{"formula": "Sc3GaO6", "sg": "R3", "xc": "r²SCAN+D3(BJ)-ATM", "V/N [Å³/atom]": 11.8}
{"formula": "PtPdSi2", "sg": "No. 31", "case": "-1.2% uniaxial strain along [100]", "xc": "DFT (PBEsol)", "V/N [Å³/atom]": 14.7}
{"formula": "Rh2O3(II)-type Ga2O3", "case": "+2.4% biaxial strain in the (001) plane", "xc": "SevenNet-0 (machine-learned potential)", "V/N [Å³/atom]": 10.1, "observed": "unstrained Ga2O3 (C2/m): volume 10.44 Å³/atom (273 K, diffraction)"}
{"formula": "ReO3-type WO3", "case": "+1% uniaxial strain along [001]", "xc": "DFT (PBE)", "V/N [Å³/atom]": 14.1, "observed": "unstrained WO3 (P21/c): volume 13.22 Å³/atom (diffraction)"}
{"formula": "Co5Pd3", "sg": "P-6m2", "case": "+1% uniaxial strain along [0001]", "xc": "MACE-MPA-0 (machine-learned potential)", "V/N [Å³/atom]": 12.9}
{"formula": "Al3SbP2", "sg": "No. 9", "xc": "MACE-MPA-0+D3(BJ) (machine-learned potential)", "V/N [Å³/atom]": 22.6}
{"formula": "Pb2CuHgO4", "sg": "No. 123", "xc": "DFT (PBEsol)", "V/N [Å³/atom]": 16.3}
{"formula": "4H-Ge", "sg": "P63/mmc", "xc": "DFT (r2SCAN)", "V/N [Å³/atom]": 22.9, "observed": "Ge (Fd-3m): volume 22.64 Å³/atom (298 K, diffraction)"}
{"formula": "AuAgAl", "sg": "No. 160", "xc": "DFT (r2SCAN)", "V/N [Å³/atom]": 16.8}
{"formula": "HfNb4C5", "sg": "No. 166", "case": "-1.2% biaxial strain in the (0001) plane", "xc": "r²SCAN+rVV10", "V/N [Å³/atom]": 11.2}
{"formula": "Ta2S5", "sg": "No. 139", "xc": "DFT (PBE)", "V/N [Å³/atom]": 34.5}
{"formula": "AuAgZn2", "sg": "No. 225", "case": "+2.4% biaxial strain in the (001) plane", "xc": "DFT (PBEsol)", "V/N [Å³/atom]": 15.3, "observed": "unstrained AuAgZn2 (Fm-3m): volume 15.60 Å³/atom (diffraction)"}
{"formula": "CoNi7SiGe7", "sg": "Cm", "case": "+0.75% biaxial strain in the (100) plane", "xc": "DFT (PBEsol)", "V/N [Å³/atom]": 13.0}
{"formula": "NaMn2InTe4", "sg": "I-42m", "case": "+1.5% uniaxial strain along [110]", "xc": "SevenNet-l3i5+D3(BJ) (machine-learned potential)", "V/N [Å³/atom]": 33.5}
{"formula": "B5P3As2", "sg": "No. 160", "xc": "DFT (r2SCAN)", "V/N [Å³/atom]": 12.5}
{"formula": "TlBiS2", "sg": "No. 166", "xc": "DFT (r2SCAN)", "V/N [Å³/atom]": 27.3, "observed": "volume 26.59 Å³/atom (295 K, diffraction)"}
{"formula": "WAs2O7", "sg": "No. 14", "xc": "DFT-LDA", "V/N [Å³/atom]": 13.6}
{"formula": "L12 CuNi3", "xc": "MACE-MPA-0 (machine-learned potential)", "V/N [Å³/atom]": 11.2}
{"formula": "Ga4AlPAs4", "sg": "No. 160", "case": "-1% biaxial strain in the (0001) plane", "xc": "DFT (PBEsol)", "V/N [Å³/atom]": 21.9}
{"formula": "sphalerite (ZnS)", "case": "-0.5% biaxial strain in the (001) plane", "xc": "DFT (PBE)", "V/N [Å³/atom]": 20.6, "observed": "unstrained ZnS (F-43m): volume 19.78 Å³/atom (diffraction)"}
{"formula": "ZnMn3Te4", "sg": "No. 164", "xc": "DFT (PBE)", "V/N [Å³/atom]": 23.1}
{"formula": "SnSi3C", "sg": "No. 12", "xc": "DFT (PBE)", "V/N [Å³/atom]": 17.3}
{"formula": "cubic ZrC", "xc": "DFT-LDA", "V/N [Å³/atom]": 12.4, "observed": "volume 12.98 Å³/atom (298 K, diffraction)"}
{"formula": "SnGeSi2O8", "sg": "No. 44", "case": "-1% biaxial strain in the (001) plane", "xc": "SevenNet-l3i5 (machine-learned potential)", "V/N [Å³/atom]": 9.4}
{"formula": "Ca3FeN3", "sg": "No. 176", "xc": "DFT (PBEsol)", "V/N [Å³/atom]": 15.4}
{"formula": "double perovskite Ba2MgWO6", "sg": "No. 225", "case": "-1.5% uniaxial strain along [001]", "xc": "DFT (PBE)", "V/N [Å³/atom]": 13.6, "observed": "unstrained Ba2MgWO6 (Fm-3m): volume 13.32 Å³/atom (diffraction)"}
{"formula": "Bi2ScIn3N6", "sg": "C2", "xc": "PET-MAD-S 1.6 (machine-learned potential)", "V/N [Å³/atom]": 13.8}
{"formula": "CrNbN2", "sg": "P-6m2", "case": "no spin", "xc": "r²SCAN+rVV10", "V/N [Å³/atom]": 9.5}
{"formula": "SrLaGaO4", "sg": "No. 107", "case": "+0.75% biaxial strain in the (110) plane", "xc": "vdW-DF-cx", "V/N [Å³/atom]": 13.5}
{"formula": "In4GaSb5", "sg": "No. 44", "case": "+1.2% uniaxial strain along [001]", "xc": "DFT (r2SCAN)", "V/N [Å³/atom]": 34.0}
{"formula": "Pd2Mg3", "sg": "No. 164", "xc": "PET-MAD-S 1.6 (machine-learned potential)", "V/N [Å³/atom]": 18.6}
{"formula": "TlSnF3", "sg": "No. 221", "case": "at 4.5 GPa", "xc": "DFT (PBEsol)", "V/N [Å³/atom]": 18.3}